Simulation summary

compound & space group & case & theory & remark & result & experiment \\
\hline
wurtzite CdTe & - & +3% (11$\bar{2}$0) biaxial strain, out-of-plane dimension fixed & r2SCAN & without LO-TO splitting & maximum zone-center phonon frequency (no LO-TO splitting) 125 cm^-1 & unstrained CdTe (F-43m): highest zone-centre phonon = 141 cm⁻¹ (Raman scattering) \\
GeSb$_4$STe$_6$ & P$\bar{3}$m1 & - & r2SCAN & doubtful: it includes the strain energy of another functional's geometry & formation energy from the elements -0.13 eV per atom & - \\
NiTaSi & F$\bar{4}$3m & (001) in-plane biaxial strain of +2% & LDA & - & DOS near E$_F$ (about ±0.2 eV) 0.744 states/eV per atom; average v$_F$ 3.782 10⁵ m/s; strain energy E$_s$ 10.94 meV per atom; average in-plane stress (σ$_{xx}$ + σ$_{yy}$)/2 (tensile > 0) 6.007 GPa & - \\
Al$_3$Pd & P2$_1$/m & - & r2SCAN & - & Pd-site bond length averaged over the 12 nearest neighbours 2.775 Å & - \\
α-AlF3 & R-3c & - & PBEsol & - & bulk elastic modulus 41 GPa & bulk modulus = 53.06 GPa (powder, 295 K, diamond-anvil X-ray diffraction) \\
zinc-blende CdS & - & uniaxial strain ∥ [001]: -1% & r²SCAN+D3(BJ) & - & calculated minimum direct band gap 1.524 eV & unstrained CdS (sphalerite, F-43m): band gap = 2.42 eV (298 K) \\
InCsS$_2$ & R$\bar{3}$m & - & r2SCAN & - & calculated minimum direct band gap 2.548 eV & - \\
Pt$_3$W$_2$Nb & P4/mmm & - & PBEsol & without LO-TO splitting & maximum zone-center phonon frequency (no LO-TO splitting) 210 cm^-1 & - \\
LiNbO3-type PbNiO$_3$ & - & - & PET-OMat-S (machine-learned potential) & doubtful: it relaxed to a cell whose proportions differ from the given one's by over 8%; without LO-TO splitting & maximum zone-center phonon frequency (no LO-TO splitting) 538 cm^-1 & - \\
stannite SnCdAg$_2$Se$_4$ & - & - & HSE06 & - & calculated electronic band gap 0.74 eV & - \\
CdNaCsSe$_2$ & I$\bar{4}$m2 & - & r2SCAN & - & conduction-band effective mass 0.22 m_0 & - \\
Mo2SnS6 & P-3m1 & on the lattice of Hf2SnS6 & r²SCAN+rVV10 & - & calculated electronic band gap 0.00 eV & - \\
orthorhombic tridymite (SiO$_2$) & C222$_1$ & (100) in-plane biaxial strain of +2% & HSE06 & - & lattice parameter a 5.092 Å; b-axis length 9.035 Å; unit cell dimension c 8.515 Å; ρ$_{calc}$ 2.038 g/cm3; mean nearest-neighbour (NN) spacing 1.608 Å; distance from silicon to the closest atom in its first coordination shell 1.606 Å & SiO2 (C2221): a = 5.034, b = 8.755, c = 8.212 Å (diffraction, on the paper's own axes); unstrained SiO2 (α-tridymite, C2221): density = 2.26 g/cm³ (natural mineral) \\
MnBaAs & P4/nmm & - & r2SCAN & doubtful: it relaxed to a cell whose proportions differ from the given one's by over 8% & formation energy from the elements -0.81 eV per atom & - \\
LiCsS & P$\bar{6}$m2 & - & PBEsol+D3(BJ) & - & V/N 25.2 Å3/atom & - \\
Cu2CdSnSe2S2 & Fmm2 & - & MACE-MPA-0 (machine-learned potential) & - & polycrystalline transverse sound velocity 1.919 km/s; Debye temperature Θ$_D$ from the average sound velocity 224.2 K & - \\
Zr$_5$Sc & P$\bar{6}$2m & - & HSE06 & - & DOS near E$_F$ (about ±0.2 eV) 0.486 states/eV per atom; shear modulus (VRH average) 55.62 GPa; VRH-averaged elastic modulus E 138.8 GPa; C$_{11}$ 168.1 GPa; C$_{12}$ 50.93 GPa; C$_{13}$ 54.14 GPa & - \\
MgZnTe2 & Pmc21 & - & r²SCANh & - & calculated electronic band gap 2.69 eV & - \\
ReTiS$_3$Se & P3m1 & - & r²SCAN+D3(BJ) & without LO-TO splitting & maximum zone-center phonon frequency (no LO-TO splitting) 416 cm^-1 & - \\
InCa$_2$SbO$_6$ & C2/m & (100) in-plane biaxial strain of -0.8% & HSE06 & - & calculated electronic band gap 3.91 eV & unstrained InCa2SbO6 (P21/c): band gap = 4.5 eV (powder, diffuse reflectance) \\
CuRh3Al4 & Im-3m & - & PET-OMat-S (machine-learned potential) & - & formation energy from the elements -0.85 eV per atom & - \\
InGaS2Se & Cmc21 & -0.75% uniaxial strain along [010] & HSE06+D3(BJ) & - & min. optical phonon freq. at Γ (imag. as negative) 42.47 cm^-1 & - \\
MoHfSi$_2$C$_4$ & P3m1 & (0001) in-plane biaxial strain of -2% & LDA+SOC & doubtful: the average over energy may be far from the value at the Fermi level itself, and can even change the other way & DOS near E$_F$ (about ±0.2 eV) 0.403 states/eV per atom & - \\
GaPt$_3$ & R$\bar{3}$m & - & r2SCAN & - & V/N 14.9 Å3/atom & GaPt3 (P4/mbm): volume = 14.76 Å³/atom (diffraction) \\
CuPd$_7$ & Fm$\bar{3}$m & - & r2SCAN & - & ρ(300 K) 9.6 μΩ-cm & - \\
Y2NiAg & Amm2 & +6.75% shear strain between [001] and [100] & HSE06 & - & calculated electronic band gap 0.00 eV & - \\
MgLi$_2$Cl$_4$ & Cmmm & - & BLYP & doubtful & directionally averaged hole effective mass (harmonic mean) 1.567 m_0 & - \\
tetragonal perovskite SnSrO$_3$ & - & - & PBEsol & - & highest Γ-point phonon frequency of the simulation cell 740.1 cm^-1 & - \\
Ga$_2$AgMo & P4/mmm & - & vdW-DF3-opt1 & doubtful & average v$_F$ 4.247 10⁵ m/s & - \\
Rb4SeTe & R-3m & - & r²SCAN+D3(BJ) & - & formation energy from the elements -1.24 eV per atom & - \\
PbSbNO$_2$ & Ima2 & - & r2SCAN & without LO-TO splitting & maximum zone-center phonon frequency (no LO-TO splitting) 833 cm^-1 & - \\
ZnCd$_3$O$_4$ & P$\bar{4}$3m & (110) in-plane biaxial strain of +0.5% & HSE06 & - & calculated minimum direct band gap 1.210 eV; strain energy E$_s$ 0.356 meV per atom; average in-plane stress (σ$_{xx}$ + σ$_{yy}$)/2 (tensile > 0) 0.757 GPa & unstrained ZnCd3O4 (alloy, Fm-3m): optical gap = 2.8 eV \\